Relaxed structures from a DFT study of Y on Sb's site in Sb2S3 (Pnma)

They can include metastable forms and reference structures, such as a clean host or a free molecule. Learned potentials proposed many of the starting structures, and made any amorphous part.

A periodic cell (S36Sb23Y), relaxed in r2SCAN+rVV10:
60
Lattice="0 0 -11.2231 0 -11.4668 0 -11.522 0 0" pbc="T T T"
Y -0.008 -10.602 -10.939
Sb -9.669 -7.008 -10.588
Sb -1.856 -7.011 -10.571
Sb -5.755 -6.9 -10.39
S -9.741 -1.372 -10.231
S -1.82 -1.385 -10.23
S -5.783 -1.448 -10.143
S -9.596 -9.221 -9.462
S -1.924 -9.224 -9.457
S -5.763 -9.168 -9.446
Sb -0.015 -2.559 -8.908
S -11.517 -6.271 -8.777
Sb -7.679 -2.478 -8.831
Sb -3.879 -2.484 -8.816
S -7.681 -6.231 -8.737
S -3.839 -6.246 -8.727
S -0.012 -0.526 -7.403
S -7.734 -0.436 -7.4
S -3.813 -0.438 -7.402
Sb -11.506 -8.217 -7.169
Sb -7.665 -8.213 -7.2
Sb -3.834 -8.231 -7.183
S -5.77 -3.314 -6.813
S -9.602 -3.397 -6.623
S -1.925 -3.397 -6.634
S -5.741 -7.172 -5.882
S -9.592 -7.133 -5.91
S -1.899 -7.136 -5.915
Sb -5.776 -1.1 -5.657
Sb -9.622 -1.123 -5.614
Sb -1.931 -1.13 -5.612
Sb -11.512 -4.519 -4.923
Sb -7.693 -4.542 -4.849
Sb -3.814 -4.548 -4.845
S -7.704 -10.036 -4.55
S -3.84 -10.032 -4.552
S -0.015 -10.07 -4.546
S -0.005 -2.263 -3.901
S -7.649 -2.248 -3.933
S -3.882 -2.249 -3.94
Sb -5.777 -8.952 -3.299
Sb -9.633 -9.02 -3.198
Sb -1.915 -9.017 -3.206
S -9.57 -5.173 -3.157
S -1.939 -5.175 -3.158
S -5.753 -5.167 -3.115
S -5.765 -10.989 -1.784
S -9.603 -11.035 -1.715
S -1.93 -11.031 -1.716
Sb -9.578 -3.159 -1.594
Sb -5.741 -3.166 -1.559
Sb -1.913 -3.163 -1.588
S -7.697 -8.085 -1.035
S -3.832 -8.084 -1.027
S 0 -8.116 -0.944
S -11.502 -4.297 -0.385
S -7.674 -4.262 -0.328
S -3.808 -4.267 -0.326
Sb -7.683 -10.332 -0.035
Sb -3.858 -10.337 -0.042

A periodic cell (S36Sb23Y, charge +2), relaxed in r2SCAN+rVV10:
60
Lattice="0 0 -11.2231 0 -11.4668 0 -11.522 0 0" pbc="T T T"
Sb -3.82 -10.19 -11.043
Y -11.421 -10.826 -10.564
Sb -5.784 -6.92 -10.531
Sb -1.952 -6.951 -10.43
Sb -9.609 -6.964 -10.26
S -9.679 -1.523 -10.271
S -1.803 -1.452 -10.303
S -5.771 -1.468 -10.206
S -5.743 -9.146 -9.41
S -9.595 -9.235 -9.313
S -1.944 -9.204 -9.337
Sb -0.012 -2.651 -8.916
Sb -7.631 -2.539 -8.86
Sb -3.865 -2.504 -8.857
S -7.787 -6.272 -8.699
S -3.795 -6.237 -8.719
S -11.514 -6.268 -8.605
S -11.512 -0.529 -7.554
S -7.714 -0.463 -7.46
S -3.81 -0.438 -7.474
Sb -3.961 -8.305 -7.286
Sb -11.427 -8.313 -7.141
Sb -7.694 -8.3 -7.041
S -5.73 -3.319 -6.843
S -9.597 -3.395 -6.688
S -1.909 -3.4 -6.718
S -5.778 -7.111 -5.961
S -1.934 -7.199 -5.944
S -9.589 -7.193 -5.825
Sb -9.575 -1.136 -5.689
Sb -5.765 -1.101 -5.707
Sb -1.932 -1.147 -5.701
Sb -11.484 -4.492 -4.953
Sb -7.673 -4.528 -4.875
Sb -3.821 -4.514 -4.878
S -3.882 -10.064 -4.586
S -7.746 -9.991 -4.491
S -0.093 -10.038 -4.537
S -7.655 -2.213 -3.998
S -3.853 -2.204 -4.007
S -11.516 -2.247 -3.948
Sb -2.012 -8.618 -3.776
Sb -5.802 -8.945 -3.265
S -9.552 -5.177 -3.208
S -1.937 -5.166 -3.208
S -5.739 -5.145 -3.164
Sb -9.729 -9.03 -3.089
S -5.708 -10.956 -1.753
S -9.595 -11.077 -1.643
Sb -9.581 -3.187 -1.621
Sb -1.886 -3.193 -1.603
Sb -5.734 -3.174 -1.544
S -1.546 -10.346 -1.432
S -0.404 -8.652 -1.058
S -7.67 -8.081 -0.964
S -3.873 -7.95 -0.874
S -11.495 -4.373 -0.441
S -7.66 -4.308 -0.366
S -3.792 -4.307 -0.346
Sb -7.639 -10.403 -0.106

A periodic cell (S36Sb23Y, charge -2), relaxed in r2SCAN+rVV10:
60
Lattice="0 0 -11.2231 0 -11.4668 0 -11.522 0 0" pbc="T T T"
Y -0.006 -10.628 -11.005
Sb -9.691 -6.97 -10.618
Sb -1.829 -6.966 -10.594
Sb -5.747 -6.846 -10.39
S -5.762 -1.239 -10.359
S -9.793 -1.208 -10.328
S -1.759 -1.214 -10.263
S -9.602 -9.193 -9.505
S -1.916 -9.197 -9.498
S -5.762 -9.132 -9.479
Sb -7.248 -2.803 -9.11
Sb -11.515 -2.462 -9.122
Sb -4.29 -2.783 -9.045
S -11.513 -6.268 -8.779
S -7.683 -6.222 -8.737
S -3.825 -6.249 -8.719
S -7.58 -0.686 -7.339
S -3.987 -0.688 -7.332
S -11.499 -0.556 -7.321
Sb -3.831 -8.261 -7.199
Sb -11.502 -8.245 -7.202
Sb -7.661 -8.23 -7.217
S -9.57 -3.558 -6.485
S -1.927 -3.549 -6.526
S -5.771 -3.562 -6.261
S -1.888 -7.147 -5.952
S -5.734 -7.15 -5.927
S -9.593 -7.134 -5.946
Sb -1.971 -1.262 -5.664
Sb -9.573 -1.236 -5.688
Sb -5.79 -1.178 -5.581
Sb -0.003 -4.565 -4.79
Sb -7.707 -4.614 -4.718
Sb -3.826 -4.611 -4.727
S -7.708 -9.964 -4.589
S -3.842 -9.978 -4.592
S -0.018 -10.026 -4.567
S -0.006 -2.29 -3.815
S -7.735 -2.37 -3.675
S -3.771 -2.345 -3.724
Sb -9.637 -8.934 -3.265
Sb -5.777 -8.889 -3.336
Sb -1.919 -8.943 -3.271
S -5.732 -5.259 -2.968
S -9.647 -5.217 -2.94
S -1.878 -5.218 -2.943
S -9.587 -10.954 -1.793
S -1.944 -10.961 -1.789
S -5.763 -10.917 -1.838
Sb -5.739 -3.131 -1.655
Sb -9.624 -3.109 -1.575
Sb -1.892 -3.133 -1.532
S -7.685 -8.006 -1.068
S -3.835 -8.01 -1.058
S -0.002 -8.063 -0.964
S -7.622 -4.206 -0.275
S -11.516 -4.242 -0.196
S -3.853 -4.223 -0.246
Sb -7.702 -10.272 -0.087
Sb -3.832 -10.277 -0.092

A periodic cell (S36Sb23Y, charge -1, atomic moments summing to 0.5 μB), relaxed in r2SCAN+rVV10 with forces of up to 0.12 eV/Å left:
60
Lattice="0 0 -11.2231 0 -11.4668 0 -11.522 0 0" pbc="T T T"
Y -0.043 -10.586 -10.964
Sb -9.684 -6.99 -10.577
Sb -1.851 -7.001 -10.56
Sb -5.756 -6.871 -10.364
S -9.946 -1.279 -10.378
S -1.903 -1.392 -10.193
S -5.738 -1.342 -10.239
S -9.613 -9.222 -9.469
S -5.774 -9.152 -9.456
S -1.937 -9.22 -9.451
Sb -0.012 -2.56 -9.008
Sb -7.475 -2.607 -8.938
Sb -3.945 -2.488 -8.927
S 0 -6.288 -8.756
S -7.689 -6.233 -8.712
S -3.842 -6.247 -8.698
S -11.512 -0.566 -7.392
S -7.596 -0.587 -7.378
S -3.873 -0.521 -7.353
Sb -11.509 -8.259 -7.169
Sb -3.839 -8.254 -7.176
Sb -7.669 -8.235 -7.199
S -9.553 -3.476 -6.61
S -1.941 -3.463 -6.606
S -5.699 -3.469 -6.486
S -9.598 -7.157 -5.917
S -5.746 -7.169 -5.884
S -1.896 -7.166 -5.914
Sb -9.563 -1.201 -5.669
Sb -5.745 -1.17 -5.569
Sb -1.89 -1.203 -5.63
Sb -11.49 -4.564 -4.858
Sb -7.676 -4.56 -4.811
Sb -3.821 -4.566 -4.821
S -7.706 -10.016 -4.555
S -3.851 -10.016 -4.552
S -0.018 -10.068 -4.544
S -11.502 -2.272 -3.916
S -7.684 -2.29 -3.831
S -3.787 -2.307 -3.792
Sb -5.784 -8.919 -3.308
Sb -9.631 -8.974 -3.231
Sb -1.92 -9.005 -3.225
S -9.606 -5.189 -3.077
S -5.745 -5.209 -3.055
S -1.856 -5.212 -3.072
S -5.778 -10.957 -1.797
S -9.617 -10.981 -1.745
S -1.954 -11.021 -1.73
Sb -5.733 -3.159 -1.601
Sb -1.889 -3.187 -1.594
Sb -9.612 -3.142 -1.544
S -7.7 -8.053 -1.035
S -3.842 -8.048 -1.03
S -0.01 -8.077 -0.938
S -11.49 -4.307 -0.267
S -7.67 -4.218 -0.299
S -3.805 -4.239 -0.299
Sb -7.72 -10.311 -0.054
Sb -3.884 -10.308 -0.061

A periodic cell (S36Sb23Y), relaxed in r2SCAN+rVV10:
60
Lattice="0 0 -11.2231 0 -11.4668 0 -11.522 0 0" pbc="T T T"
Sb -5.759 -6.938 -10.494
Sb -9.662 -6.888 -10.309
Sb -1.847 -6.885 -10.308
S -9.598 -1.4 -10.203
S -5.783 -1.437 -10.171
S -1.97 -1.398 -10.208
S -5.764 -9.236 -9.589
S -9.642 -9.174 -9.351
S -1.884 -9.174 -9.353
Sb -0.021 -2.436 -8.961
Sb -7.705 -2.537 -8.909
Sb -3.848 -2.533 -8.912
S -7.636 -6.26 -8.678
S -3.889 -6.259 -8.685
S -0.001 -6.268 -8.625
S -7.694 -0.519 -7.382
S -3.851 -0.518 -7.382
S -0.011 -0.403 -7.375
Y -11.519 -8.708 -7.266
Sb -7.619 -8.268 -7.114
Sb -3.897 -8.262 -7.118
S -9.623 -3.406 -6.641
S -5.765 -3.428 -6.636
S -1.902 -3.402 -6.639
S -9.534 -7.315 -5.929
S -1.971 -7.314 -5.935
S -5.753 -7.123 -5.812
Sb -5.776 -1.164 -5.651
Sb -9.578 -1.17 -5.592
Sb -1.968 -1.167 -5.596
Sb -11.515 -4.558 -4.905
Sb -7.678 -4.55 -4.884
Sb -3.829 -4.551 -4.877
S -0.006 -9.983 -4.681
S -7.667 -10.051 -4.518
S -3.892 -10.04 -4.515
S -7.689 -2.275 -3.895
S -3.843 -2.275 -3.891
S -0.004 -2.3 -3.887
Sb -9.592 -8.881 -3.359
Sb -1.962 -8.88 -3.365
Sb -5.788 -8.884 -3.253
S -9.602 -5.2 -3.134
S -5.755 -5.173 -3.129
S -1.91 -5.199 -3.134
S -5.77 -10.973 -1.767
S -9.647 -10.94 -1.845
S -1.888 -10.938 -1.841
Sb -9.583 -3.196 -1.596
Sb -5.748 -3.191 -1.558
Sb -1.912 -3.191 -1.597
S -7.728 -8.037 -1.032
S -3.806 -8.033 -1.041
S -0.002 -7.99 -0.969
S -11.506 -4.259 -0.308
S -7.662 -4.305 -0.323
S -3.824 -4.298 -0.321
Sb -7.664 -10.293 -0.069
Sb -3.871 -10.288 -0.068
Sb -0.008 -10.295 -0.137

A periodic cell (S36Sb23Y, charge +2), relaxed in r2SCAN+rVV10 with forces of up to 0.16 eV/Å left:
60
Lattice="0 0 -11.2231 0 -11.4668 0 -11.522 0 0" pbc="T T T"
Sb -5.778 -6.88 -10.464
Sb -9.471 -7.051 -10.436
Sb -1.952 -6.955 -10.345
S -9.594 -1.397 -10.203
S -5.789 -1.419 -10.18
S -1.957 -1.381 -10.212
S -5.707 -9.201 -9.537
S -9.659 -9.244 -9.359
S -1.893 -9.241 -9.387
Sb -7.699 -2.511 -8.879
Sb -3.843 -2.469 -8.877
Sb -0.023 -2.418 -8.95
S -7.62 -6.322 -8.705
S -3.916 -6.26 -8.747
S -0.624 -6.361 -8.002
Sb -3.889 -8.354 -7.364
S -7.694 -0.505 -7.356
S -3.856 -0.461 -7.352
Y -11.427 -8.959 -7.26
S -0.002 -0.398 -7.348
Sb -7.591 -8.393 -7.136
S -9.619 -3.396 -6.628
S -5.758 -3.403 -6.625
S -1.907 -3.343 -6.622
S -1.685 -7.094 -6.385
S -9.511 -7.399 -5.978
S -5.705 -7.179 -5.937
Sb -5.786 -1.139 -5.631
Sb -9.565 -1.19 -5.533
Sb -1.973 -1.147 -5.532
Sb -11.507 -4.522 -4.869
Sb -7.69 -4.53 -4.888
Sb -3.842 -4.505 -4.878
S -7.613 -10.039 -4.59
S -0.014 -9.945 -4.616
S -3.807 -9.852 -4.548
S -7.692 -2.272 -3.875
S -3.838 -2.257 -3.857
S -0.007 -2.274 -3.851
Sb -9.581 -8.805 -3.514
Sb -5.746 -8.743 -3.487
Sb -1.9 -8.827 -3.065
S -9.605 -5.212 -3.134
S -5.754 -5.164 -3.148
S -1.907 -5.226 -3.139
S -9.568 -10.937 -1.895
S -1.901 -10.965 -1.836
S -5.793 -10.814 -1.8
Sb -1.897 -3.259 -1.548
Sb -9.606 -3.233 -1.548
Sb -5.755 -3.217 -1.524
S -11.51 -8.073 -1.043
S -3.723 -8.025 -0.975
S -7.819 -7.961 -0.877
S -7.673 -4.338 -0.287
S -3.83 -4.332 -0.292
Sb -11.485 -10.376 -0.174
Sb -7.706 -10.396 -0.168
S -11.502 -4.322 -0.243
Sb -3.919 -10.32 -0.006

A periodic cell (S36Sb23Y, charge -2), relaxed in r2SCAN+rVV10 with forces of up to 0.14 eV/Å left:
60
Lattice="0 0 -11.2231 0 -11.4668 0 -11.522 0 0" pbc="T T T"
Sb -7.662 -10.506 -11.168
Sb -3.896 -10.312 -11.182
Sb -5.851 -6.996 -10.473
S -5.924 -1.35 -10.4
Sb -9.663 -6.949 -10.305
S -9.564 -1.432 -10.328
S -1.913 -1.396 -10.296
Sb -1.907 -6.869 -10.195
S -5.764 -9.264 -9.495
Sb -3.406 -3.184 -9.429
Sb -0.479 -3.228 -9.397
S -9.669 -9.208 -9.287
S -1.902 -9.181 -9.274
Sb -7.709 -2.539 -9.237
S -7.665 -6.288 -8.641
S -3.898 -6.292 -8.608
S -0.002 -6.313 -8.575
S -7.678 -0.499 -7.459
S -3.849 -0.481 -7.429
S -0.02 -0.229 -7.386
Y -0.003 -8.791 -7.155
Sb -7.625 -8.273 -7.03
Sb -3.9 -8.312 -6.998
S -9.643 -3.356 -6.621
S -5.752 -3.415 -6.568
S -1.888 -3.31 -6.552
S -9.55 -7.321 -5.882
S -1.962 -7.337 -5.868
S -5.761 -7.094 -5.773
Sb -9.622 -1.061 -5.774
Sb -5.723 -1.069 -5.841
Sb -1.985 -0.964 -5.802
Sb -11.472 -4.471 -4.948
Sb -7.677 -4.461 -4.867
Sb -3.878 -4.462 -4.927
S -0.003 -9.923 -4.515
S -7.676 -9.994 -4.432
S -3.92 -9.955 -4.424
S -11.51 -2.268 -3.813
S -3.825 -2.258 -3.785
S -7.698 -2.245 -3.791
Sb -9.596 -8.821 -3.227
Sb -1.979 -8.829 -3.244
S -1.906 -5.177 -3.175
Sb -5.833 -8.812 -3.142
S -9.611 -5.167 -3.109
S -5.753 -5.134 -3.119
Sb -1.915 -3.067 -1.927
S -9.639 -10.922 -1.774
S -1.912 -10.911 -1.768
S -5.771 -10.924 -1.722
Sb -9.546 -3.097 -1.619
Sb -5.827 -3.052 -1.649
S -7.724 -8.083 -0.912
S -3.825 -8.05 -0.943
S -0.005 -8.022 -0.907
S -3.805 -4.296 -0.457
S -7.657 -4.294 -0.352
S -0.013 -4.335 -0.424
Sb -0.002 -10.322 -0.032

A periodic cell (S36Sb23Y, charge +1, atomic moments summing to 0.7 μB), relaxed in r2SCAN+rVV10:
60
Lattice="0 0 -11.2231 0 -11.4668 0 -11.522 0 0" pbc="T T T"
Sb -5.795 -6.958 -10.469
Sb -9.688 -6.922 -10.293
Sb -1.889 -6.937 -10.275
S -9.582 -1.394 -10.212
S -5.762 -1.433 -10.181
S -1.947 -1.393 -10.217
S -5.774 -9.247 -9.563
S -9.652 -9.198 -9.348
S -1.904 -9.217 -9.348
Sb -7.691 -2.521 -8.905
Sb -3.828 -2.522 -8.916
Sb 0 -2.413 -8.947
S -7.671 -6.282 -8.676
S -3.882 -6.285 -8.668
S -0.027 -6.297 -8.61
S -7.675 -0.506 -7.383
S -3.828 -0.511 -7.384
S -11.517 -0.379 -7.374
Y -0.017 -8.778 -7.26
Sb -7.638 -8.309 -7.093
Sb -3.902 -8.316 -7.092
S -9.604 -3.39 -6.653
S -5.746 -3.413 -6.646
S -1.878 -3.39 -6.645
S -9.572 -7.321 -5.953
S -1.971 -7.331 -5.943
S -5.767 -7.115 -5.845
Sb -5.756 -1.152 -5.659
Sb -9.559 -1.171 -5.581
Sb -1.957 -1.172 -5.581
Sb -11.491 -4.547 -4.914
Sb -7.654 -4.535 -4.898
Sb -3.804 -4.539 -4.891
S -0.002 -9.985 -4.658
S -7.671 -10.031 -4.528
S -3.897 -10.031 -4.508
S -11.502 -2.296 -3.881
S -7.668 -2.267 -3.895
S -3.818 -2.271 -3.892
Sb -9.601 -8.86 -3.376
Sb -1.957 -8.867 -3.352
Sb -5.784 -8.879 -3.257
S -9.576 -5.198 -3.152
S -5.731 -5.166 -3.151
S -1.886 -5.197 -3.153
S -5.797 -10.953 -1.763
S -9.64 -10.915 -1.845
S -1.907 -10.931 -1.844
Sb -9.565 -3.211 -1.603
Sb -5.721 -3.203 -1.558
Sb -1.879 -3.204 -1.6
S -7.747 -8.018 -0.993
S -3.813 -8.03 -1.017
S -0.028 -7.986 -0.977
S -11.479 -4.276 -0.312
S -7.634 -4.313 -0.333
S -3.79 -4.311 -0.331
Sb -0.031 -10.305 -0.149
Sb -7.701 -10.304 -0.046
Sb -3.906 -10.309 -0.045

A periodic cell (S72Sb47Y), relaxed in r2SCAN+rVV10:
120
Lattice="0 11.4668 -11.2231 0 -11.4668 -11.2231 -11.522 0 -11.2231" pbc="T T T"
S -11.519 -0.533 -29.846
Sb -11.516 3.181 -29.661
Sb -9.586 -1.168 -28.059
S -11.517 1.43 -27.026
S -7.679 1.419 -27.014
S -7.663 -2.295 -26.354
S -11.514 -2.293 -26.328
Sb -9.594 2.515 -25.744
S -9.587 -5.216 -25.573
S -9.568 6.232 -25.616
S -9.607 0.495 -24.229
S -5.772 0.482 -24.241
Sb -9.588 -3.194 -24.028
Sb -5.746 -3.219 -24.028
S -11.516 3.428 -23.467
S -7.685 3.42 -23.477
S -11.514 -8.154 -23.384
S -11.514 -4.307 -22.792
S -7.671 -4.317 -22.785
S -7.699 7.17 -22.786
Sb -3.843 1.091 -22.523
Sb -11.518 1.157 -22.488
Sb -7.68 1.175 -22.468
Y -11.516 -10.657 -22.162
Sb -9.68 -7.045 -21.812
Sb -9.581 4.546 -21.722
Sb -5.714 4.554 -21.646
S -1.806 -1.415 -21.462
S -9.726 10.055 -21.465
S -9.601 -1.469 -21.432
S -5.767 -1.479 -21.39
S -9.601 -9.261 -20.697
S -1.91 2.205 -20.7
S -9.591 2.29 -20.72
S -5.774 2.28 -20.698
Sb -11.513 -2.578 -20.183
Sb -7.687 -2.574 -20.148
Sb -3.862 -2.498 -20.053
Sb -11.515 8.905 -20.118
S -11.516 -6.306 -20.006
S -7.677 -6.283 -19.958
S -11.515 5.211 -19.965
S -3.828 5.184 -19.96
Sb -7.635 8.96 -20.041
S -3.839 -6.251 -19.945
S -7.667 5.214 -19.947
S -11.512 -0.553 -18.647
S -7.7 -0.539 -18.637
S -3.807 -0.465 -18.623
S -7.704 11.002 -18.627
Sb -7.658 -8.278 -18.445
Sb -11.513 3.218 -18.422
Sb -7.687 3.19 -18.422
Sb -3.848 3.186 -18.448
S -5.697 -3.4 -17.962
S -5.819 8.072 -17.986
S -9.597 -3.468 -17.866
S -1.912 -3.425 -17.85
S -9.601 8.044 -17.858
S -9.596 -7.19 -17.177
S -1.917 4.276 -17.176
S -5.737 -7.21 -17.139
S -1.901 -7.175 -17.142
S -9.602 4.289 -17.144
S -5.768 4.255 -17.142
Sb -9.611 -1.185 -16.886
Sb -5.774 -1.169 -16.883
Sb -5.729 10.297 -16.891
Sb -1.91 -1.168 -16.833
Sb -11.508 -4.577 -16.171
Sb -7.683 -4.598 -16.099
Sb -3.822 -4.57 -16.086
Sb -0.001 -4.564 -16.092
Sb -7.694 6.889 -16.085
Sb -3.817 6.863 -16.097
S -3.822 -10.054 -15.793
S -11.515 1.364 -15.778
S -7.686 1.413 -15.792
S -3.83 1.419 -15.79
S -7.645 -2.313 -15.16
S -3.867 9.153 -15.172
S -11.516 -2.335 -15.133
S -3.845 -2.293 -15.12
Sb -5.75 -8.958 -14.541
Sb -1.895 -9.038 -14.466
Sb -9.615 2.431 -14.465
Sb -5.76 2.509 -14.542
Sb -1.918 2.516 -14.519
S -5.752 -5.225 -14.35
S -5.758 6.24 -14.352
S -1.949 6.23 -14.392
S -1.92 -5.215 -14.349
S -1.919 -11.041 -12.954
S -9.591 0.426 -12.955
S -5.739 0.481 -13.016
S -1.903 0.495 -13.005
Sb -9.6 -3.213 -12.847
Sb -5.766 -3.214 -12.808
Sb -1.925 -3.192 -12.809
Sb -1.917 8.252 -12.846
S -3.823 -8.101 -12.256
S -7.684 3.361 -12.254
S -3.824 3.417 -12.252
S -3.835 -4.316 -11.565
S 0 7.125 -11.629
S -3.815 7.168 -11.559
Sb -7.668 1.085 -11.299
Sb -3.834 1.174 -11.242
Sb -1.831 -7.043 -10.587
Sb -1.925 4.545 -10.497
Sb -5.791 4.551 -10.418
S -5.738 -1.49 -10.164
S -1.898 -1.469 -10.209
S -5.736 2.276 -9.472
S -1.916 2.288 -9.496
Sb -3.81 -2.579 -8.925
S -3.804 -0.54 -7.421
Sb -3.816 3.192 -7.196
S -1.91 -3.468 -6.651
Sb -1.897 -1.189 -5.669

A periodic cell (S72Sb47Y, charge +2), relaxed in r2SCAN+rVV10:
120
Lattice="0 11.4668 -11.2231 0 -11.4668 -11.2231 -11.522 0 -11.2231" pbc="T T T"
Y -11.451 0.618 -32.99
Sb -9.599 -1.153 -28.082
S -7.675 1.461 -26.971
S -7.718 -2.26 -26.363
Sb -9.623 2.568 -25.696
S -9.636 -5.199 -25.584
S -9.575 6.232 -25.582
S -9.603 0.511 -24.216
S -5.737 0.541 -24.177
Sb -9.642 -3.201 -24.003
Sb -5.805 -3.195 -23.991
S -7.678 3.447 -23.42
S -7.741 -4.319 -22.757
S -7.681 7.151 -22.768
Sb -7.657 1.147 -22.502
Sb -11.511 1.172 -22.469
Sb -3.841 1.266 -22.252
Sb -9.573 4.568 -21.653
Sb -5.776 4.573 -21.658
S -1.822 -1.461 -21.461
Sb -9.686 -6.99 -21.445
S -5.833 -1.454 -21.388
S -9.663 -1.449 -21.434
S -9.673 9.927 -21.43
S -9.623 2.305 -20.662
S -5.782 2.286 -20.665
S -9.632 -9.267 -20.53
S -1.963 2.223 -20.532
Sb -7.743 -2.542 -20.146
S -3.844 -6.229 -19.963
Sb -3.935 -2.503 -20.019
Sb -7.625 8.914 -20.01
S -7.822 -6.303 -19.929
S -7.702 5.202 -19.877
S -3.824 5.188 -19.887
S -0.004 -0.517 -18.724
S -7.762 -0.512 -18.623
S -3.859 -0.434 -18.643
S -7.691 10.993 -18.632
Sb -11.449 3.151 -18.503
Sb -7.719 -8.338 -18.308
Sb -7.712 3.194 -18.322
Sb -3.886 3.158 -18.307
Sb -0.031 3.16 -18.259
S -5.741 -3.362 -17.974
S -1.948 -3.385 -17.911
S -9.618 8.067 -17.881
S -5.808 8.062 -17.929
S -9.643 -3.449 -17.833
S -5.794 -7.172 -17.217
S -1.924 -7.212 -17.206
S -9.643 4.274 -17.119
S -5.796 4.308 -17.087
S -1.974 4.28 -17.059
S -9.619 -7.207 -17.043
Sb -9.624 -1.171 -16.866
Sb -5.814 -1.134 -16.878
Sb -1.972 -1.146 -16.864
Sb -5.762 10.301 -16.878
Sb -7.734 -4.572 -16.061
Sb -3.87 -4.532 -16.092
Sb -0.012 -4.531 -16.086
Sb -7.705 6.91 -16.069
Sb -3.849 6.895 -16.039
S -3.857 -10.078 -15.784
S -3.882 1.435 -15.752
S -7.776 1.447 -15.706
S -0.03 1.447 -15.723
S -3.854 -2.239 -15.169
Sb -1.981 -8.605 -15.056
S -7.661 -2.279 -15.146
S -0.026 -2.253 -15.137
S -3.906 9.181 -15.113
Sb -5.751 -8.944 -14.497
Sb -5.842 2.524 -14.489
Sb -1.965 2.556 -14.507
S -5.748 -5.203 -14.356
S -1.954 -5.172 -14.374
Sb -9.74 2.407 -14.319
S -1.98 6.24 -14.338
S -5.82 6.264 -14.317
S -5.762 0.471 -12.991
S -1.957 0.524 -12.97
Sb -9.615 -3.219 -12.822
Sb -5.769 -3.218 -12.758
Sb -1.939 -3.183 -12.763
S -9.614 0.364 -12.848
Sb -1.952 8.256 -12.81
S -1.558 -10.387 -12.643
S -0.421 -8.693 -12.267
S -7.697 3.352 -12.175
S -3.896 3.435 -12.188
S 0 3.441 -12.224
S -3.872 -7.972 -12.078
S -0.038 -4.337 -11.564
S -0.023 7.12 -11.612
S -3.832 -4.338 -11.533
S -3.879 7.18 -11.537
Sb -7.684 1.038 -11.317
Sb -3.819 1.145 -11.222
Sb -5.798 4.504 -10.537
Sb -1.929 4.571 -10.486
Sb -1.999 -6.987 -10.39
S -5.739 -1.505 -10.163
S -1.929 -1.462 -10.211
S -1.937 2.307 -9.479
S -5.759 2.322 -9.378
Sb -3.827 -2.575 -8.91
Sb -0.024 -2.551 -8.933
Sb -0.031 8.817 -8.848
S -0.032 5.212 -8.703
S -0.022 -6.285 -8.568
S -3.821 -0.536 -7.406
S -0.032 -0.537 -7.4
Sb -3.98 3.144 -7.404
S -1.936 -3.472 -6.6
Sb -1.929 -1.186 -5.647
Sb -0.033 -4.543 -4.905
S -0.074 1.409 -4.544
S -0.016 -2.315 -3.851
